## 2H-tin disulfide
DD-r2SCANH with spin-orbit coupling results
calculated band gap: 2.43 eV
expt.: band gap 2.2 eV (298 K, direct)

## W2SbAs3O12 (Pm), temperature: 900, bands: hse06, carriers: electrons, doping: 19
AMSET without the carriers' screening of phonons (r2SCAN's bands fitted to HSE06's, without spin-orbit coupling) results
mobility of electrons at 900 K by AMSET: 2 cm²/(V s)
mobility of electrons at 900 K by AMSET along the second-best axis: 2 cm²/(V s)
share of polar phonons in the pure crystal's scattering of electrons at 900 K: 66 %
rate at which polar phonons scatter electrons in the pure crystal at 900 K: 581.5 per ps
mobility with 10¹⁹ electrons per cm³ at 900 K by AMSET: 2 cm²/(V s)
conductivity with 10¹⁹ electrons per cm³ at 900 K by AMSET: 2 S/cm

## InSb₂Te₄ (R-3m, no. 166)
r2SCAN meta-GGA results
formation energy: -0.19 eV per atom

## HoMnAl (Imma)
r2SCAN meta-GGA results
remark: 4f moments left out
largest atomic moment: 3.75 μB
magnetisation: 0.00 T
size of the spin polarisation at Fermi level: 0.00 %
lead of parallel spins over the best other order: -61 meV per magnetic atom

## Zr₃Te₂S₄ (P3m1, no. 156)
r2SCAN+rVV10 results
remark: without scattering by electrons
lattice thermal conductivity along a at 300 K by the Boltzmann equation in r2SCAN: 11.31 W/(m K)
lattice thermal conductivity along b at 300 K by the Boltzmann equation in r2SCAN: 11.31 W/(m K)
lattice thermal conductivity along c at 300 K by the Boltzmann equation in r2SCAN: 0.83 W/(m K)
mean lattice thermal conductivity with one isotope of each element at 300 K by the Boltzmann equation in r2SCAN: 8.00 W/(m K)
lattice thermal conductivity in r2SCAN with dispersion forces at 300 K in the best direction: 11.3 W/(m K)

## (21-31)-oriented ZrNiAl-type SnPdLa surface
r2SCAN meta-GGA results
surface energy: 1.05 J/m²

## Ruddlesden-Popper strontium orthotitanate (I4/mmm, no. 139)
r2SCAN+rVV10 results
volume: 13.5 Å³ per atom
expt.: volume 13.58 Å³/atom (diffraction)

## (311)-oriented spinel cadmium aluminate surface
r2SCAN meta-GGA results
ionization potential: 5.92 eV

## Ag₇Al₃ intermetallic (Amm2, no. 38), (051)-oriented surface
r2SCAN meta-GGA results
surface energy: 0.90 J/m²

## AgZn₃InS₅ (silver zinc indium sulfide) (P1, no. 1)
Boltzmann equation in r2SCAN results
share of the lattice thermal conductivity that is tunnelling between modes at 300 K by the Boltzmann equation in r2SCAN: 3.99 %
ratio of the best direction's lattice thermal conductivity to the worst's at 300 K by the Boltzmann equation in r2SCAN: 1.20
lattice thermal conductivity in its worst direction at 300 K by the Boltzmann equation in r2SCAN: 3.54 W/(m K)
mean width of the phonons, as a share of their frequency, at 300 K by the Boltzmann equation in r2SCAN: 1.80 %
mean lattice thermal conductivity in r2SCAN at 300 K: 3.82 W/(m K)

## Fe₃Ag intermetallic (Pm-3m, no. 221), (111)-oriented surface
r2SCAN meta-GGA results
surface energy: 1.75 J/m²

## GaV₂N MAX phase
DFT (PBEsol) results
density: 6.77 g/cm³
energy above competing phases: -24 meV/atom
states at Fermi level: 0.74 per eV per atom